With TM, we obtain for ScV2In4 in I4/mmm (at 8 GPa) a mean density of states in a window of roughly ±0.2 eV centred on E_F of 0.562 states/eV per atom. With PBEsol, we obtain for ordered Mn8Sn0.5Ge0.5 in C2/m (+1.2% uniaxial strain along [010]) a strain energy E_s of 1.269 meV atom⁻¹ and an axial stress under uniaxial loading (tensile positive) of 3.071 GPa. Calculations on dolomite CaMgC2O6 in R-3 (+1.6% uniaxial strain along [11-20]) with GW (G₀W₀@r2SCAN) yield a calculated direct gap E_g,dir of 9.334 eV. Calculations on As2Te3 in R-3c (on the lattice of Sb2Te3) with r2SCAN yield a mean nearest-neighbour (NN) spacing of 2.731 angstrom and a mean As-site bond distance (CN = 6) of 3.020 angstrom. Calculations on WTi2S2Se4 in P3m1 (-1% biaxial strain in the (0001) plane) with r2SCAN+D3(BJ) yield an out-of-plane strain normal to (0001) of 0.326 %. Calculations on CuF6Ge in P-1 with HSE06 yield a net spin moment of 0.12 μ_B/atom. With MACE-MPA-0 (machine-learned potential), we obtain for Ni3Sb4Sr2Zr in P-4m2 a C11 of 103.8 GPa, a C12 of 53.09 GPa, a C13 of 54.34 GPa, a C33 of 109.7 GPa and a C44 of -6.69 GPa. Calculations on Cr2Cu2Pb2S5Te in Pm with PBEsol yield an enthalpy of formation of -0.40 eV/atom. Calculations on AsKSn in P63mc (-2% biaxial strain in the (10-10) plane) with LDA yield a volume of 28.6 Å³/atom. Experiment gives unstrained AsKSn (P63mc) a volume of 31.13 Å³/atom (diffraction). Calculations on wurtzite CdTe in P63mc with r2SCAN+rVV10 yield a C33 of 71.83 GPa, a C44 of 10.97 GPa, a Poisson's ratio (Hill) of 0.358, a v_L (polycrystal) of 3.229 km s⁻¹, an aggregate shear-wave velocity V_S of 1.517 km s⁻¹ and an elastic-constant Debye temperature T_D of 155.7 K. Experiment gives CdTe (F-43m) a Debye temperature of 162 K. Experiment gives CdTe (zincblende, F-43m) a Poisson's ratio of 0.41, a longitudinal speed of sound of 3.4 km/s (300 K) and a transverse speed of sound of 1.7 km/s (300 K). Calculations on BiNb2Ni in P21/m (+1% biaxial strain in the (010) plane, other dimensions held) with r2SCAN+SOC yield a mean density of states in a window of roughly ±0.2 eV centred on E_F of 0.844 states/eV per atom, a strain energy E_s of 3.106 meV atom⁻¹ and an average in-plane normal stress (+ tensile, − compressive) of 2.538 GPa. Calculations on Ta2MnIn in P4/mmm with SCAN (remark: doubtful: it includes the strain energy of another functional's geometry) yield an enthalpy of formation of 0.01 eV/atom. Calculations on strontium aluminum niobate in P4/mmm with SevenNet-l3i5+D3(BJ) (machine-learned potential) (remark: without LO-TO splitting) yield a highest-frequency Γ mode without LO–TO splitting of 759 cm-1. With PET-OMat-S (machine-learned potential), we obtain for IrRh3 in P63/mmc an enthalpy of formation of 0.03 eV/atom. Calculations on Ba4Pt in Pm-3m with HSE06 yield a Poisson's ratio (Hill) of 0.249, a v_L (polycrystal) of 2.548 km s⁻¹, an aggregate shear-wave velocity V_S of 1.472 km s⁻¹ and an elastic-constant Debye temperature T_D of 129.7 K. Calculations on Hg6Mg2S5Se3 in P3m1 with HSE06 yield a calculated band gap E_g of 0.41 eV.